With PBEsol, we obtain for tetragonal CsNbO₃ (space group P4mm, #99) a frequency of the lowest Γ-point optical mode (negative values denote imaginary frequencies) of 87.87 cm⁻¹, an average high-frequency dielectric constant of 4.304, a long-wavelength refractive index n∞ averaged over polarisation directions of 2.075 and an extraordinary minus ordinary refractive index of -0.290.
With DD-RSH-CAM, we obtain for reidite (ZrSiO₄) (at p = 5 GPa) a calculated bandgap energy of 7.62 eV. In the lab, ZrSiO4 (I41/amd) at ambient pressure shows a band gap of 7.1 eV (estimate from synchrotron-excited luminescence spectra).